Measurements on BaF2 (Fm-3m) find a smallest direct gap of 11.0 eV (far-UV reflectance). Within DFT-PBEsol, cubic BaF2 (Fm-3m) is found to have a computed smallest direct gap of 6.577 eV.
Within DFT-PBEsol, KMgAs (P63mc, No. 186) is found to have a computed smallest direct gap of 0.329 eV.
Within HSE03, a sheet of BiSbSTe2 (R3m, No. 160) (3 ML) (remark: doubtful: the gap is so narrow that the bands may be crossed or inverted) is found to have a computed smallest direct gap of 0.143 eV.
In the lab, Li2CO3 (C2/c) shows an optical gap of 7.5 eV (roughly, between 7.1 and 7.6 eV by the onset's assumed shape, at 295 K, by reflection electron energy loss spectroscopy). zabuyelite (lithium carbonate) (C2/c, No. 15) was studied in PBE0@PBE, where its computed smallest direct gap equals 8.143 eV.
Measurements on LiNbO3 (R3c) find a smallest direct gap of 3.9 eV (single crystal, 298 K, direct transition). Within DFT (r2SCAN), trigonal lithium niobate is found to have a computed smallest direct gap of 3.924 eV.
Hf2ZrS4Te2 (C2/m, No. 12) was studied in PBE+D3(BJ) (remark: doubtful: the gap is so narrow that the bands may be crossed or inverted), where its computed smallest direct gap equals 0.612 eV.
Within HSE06@PBE, the (11-20) surface of ordered Cd0.5Zn0.5Te (R3m, No. 160) (film 6.8 angstroms in thickness) is found to have a computed smallest direct gap of 2.255 eV.
A sheet of MoSeTe (P63mc, No. 186) (1-layer-thick film) was studied in hybrid DFT (HSE06), where its computed smallest direct gap equals 1.930 eV.